rigid-ion Morse (force field) predicts that Ba2TiSnO6 (Fm-3m) (at 6 GPa) has a V/N of 12.9 A^3/atom.

DFT (PBE) predicts that BaPt2S3 (P4_12_12) has a V/N of 24.5 A^3/atom. In the lab, it shows a volume of 23.55 Å³/atom (diffraction).

DFT (r2SCAN) gives W2Mo (Fmmm) (under uniaxial strain of +0.75% in the [010] direction) a N(E) within ~0.2 eV of EF of 0.440 states/eV per atom, a mean Fermi velocity ⟨vF⟩ of 7.986 10⁵ m/s, an elastic strain energy of 1.160 meV atom⁻¹ and a stress along the uniaxial loading direction (positive for tension) of 3.104 GPa.

DFT (r2SCAN) gives ordered Mg0.4Zn0.6O (R-3m) a computed minimum direct energy gap of 2.275 eV. Measurements on Mg0.4Zn0.6O (alloy, wurtzite, P63mc) find an optical gap of 4.35 eV (film, 298 K, direct-gap plot, excitonic edge, barrier layer, optical transmittance).

WC predicts that indium metal (P6/mmm) has a N(E) within ~0.2 eV of EF of 0.569 states/eV per atom and a mean Fermi velocity ⟨vF⟩ of 13.16 10⁵ m/s.

PBE+U predicts that LiInMn4O10 (Pm) has a V/N of 12.5 A^3/atom.

DFT (PBEsol) gives NbSi3C4 (P-4m2) a V/N of 11.3 A^3/atom.

DFT (PBE) gives SnZn3O4 (P3m1) a formation energy per atom of -1.25 eV per atom.

DFT (PBEsol) gives a sheet of HfTiSe4 (on the lattice of HfZrSe4) an average nearest-neighbor distance ⟨dNN⟩ of 2.596 Å, a thickness d from the bottommost to the topmost atom of 3.041 Å and an average of the 6 shortest interatomic distances from the Ti site of 2.585 Å.

LAK predicts that Fe2CoNi (Pmmm) has a N(E) within ~0.2 eV of EF of 0.762 states/eV per atom, a mean Fermi velocity ⟨vF⟩ of 3.662 10⁵ m/s, a degree of spin polarisation around EF of -69.56 % and a maximum site-projected spin moment of 2.894 Bohr magnetons.

HSE06@PBE predicts that HgZn5Te6 (Cm) (-3% biaxial strain in the (100) plane) has a computed E_gap of 1.67 eV.

DFT (PBEsol) gives HfRu2MoO8 (P2/m) a density ρ of 7.557 g/cm^3, an average nearest-neighbor distance ⟨dNN⟩ of 1.966 Å, a lattice parameter a of 4.671 Å, a unit-cell edge length b of 3.063 Å, a lattice parameter c of 9.286 Å and a cell angle beta (conventional cell) of 90.68 °.

rev-vdW-DF2 predicts that PtNi4Al5 (P4/mmm) has a formation energy per atom of -0.72 eV per atom.

DFT (r2SCAN) gives Ag4CrO4 (Cmcm) a maximum site-projected spin moment of 1.670 Bohr magnetons.

PET-OMat-S (machine-learned potential) gives FeCoNi2 (F-43m) a formation energy per atom of 0.03 eV per atom.

PBE+U gives Rb2AgNiF6 (Fm-3m) a maximum site-projected spin moment of 1.740 Bohr magnetons.